Crystal	Symmetry	System	experimental value	Theory	Theoretical bandgap energy [eV]
ordered Cd0.5Zn0.5S0.5Se0.5	P3m1, no. 156	-3% biaxial (0001) strain at constant perpendicular cell length	Cd0.5Zn0.5S0.5Se0.5 (wurtzite, P63mc): band gap 2.43 eV (film, 300 K, optical transmission)	GGA-PBEsol	0.35
ordered SnZr0.5Ti0.5O3	Amm2, no. 38	-	-	HSE	3.06
ordered GaTe0.75Se0.25	P3m1, no. 156	biaxial ε_∥ = +0.75%, (0001) plane	-	HSE06@PBE	0.48
Cs3NbO8	I-42m, no. 121	-	-	revTPSS	2.93
Sr2GaVO6	Fm-3m, no. 225	using the Sr2InVO6 cell parameters	-	TPSS	1.36
Ta3Hg	Pm-3m, no. 221	-	-	GGA-PBEsol	0.00
Sn2BiTaO6	R-3, no. 148	-	-	GW (G₀W₀@PBE)	2.52
ordered CdScIn0.5Ga0.5O4	C2/m, no. 12	-3% biaxial (010) strain at constant perpendicular cell length	-	HSEsol	3.41
HfMoN2	P-6m2, no. 187	under 9 GPa	-	LAK	0.00
Ta2NbPS10	Pmm2, no. 25	under 0.5 GPa	-	DFT-LDA	0.00
rhombohedral KAsF6	-	+1.5% uniaxial deformation along [11-20]	-	HSE06@PBE	7.26
cotunnite-type SnCl2	Pnma, no. 62	-	band gap 3.9 eV	HSE06@PBE	3.87
SnSi11	P-4m2	+3% biaxial strain in the (001) plane	-	GGA-PBEsol	0.00
altaite (PbTe)	-	-	band gap 0.31 eV (rock salt, 300 K)	HSE	1.01
CuRh2Se4	Fd-3m	-1.6% biaxial strain in the (001) plane	unstrained CuRh2Se4 (Fd-3m): band gap 0 eV (a metal, no gap)	r²SCAN	0.00
YAl3O6	R3	-3.6% uniaxial strain along [0001]	-	GW (G₀W₀@PBE)	7.11